Computed values

When zircon-type lutetium orthovanadate (I4_1/amd) is calculated with GGA-PBEsol, the lattice constant a is 7.018 Å, the lattice constant c is 6.187 Å, the density is 6.320 g/cm³ and the mean distance to the nearest neighbour is 1.798 Å. Experimentally, it has a = 7.024, c = 6.229 Å (single crystal, 296 K, single-crystal XRD) and a density of 6.266 g/cm³ (zircon-type, single crystal, 296 K, X-ray density, single-crystal X-ray diffraction).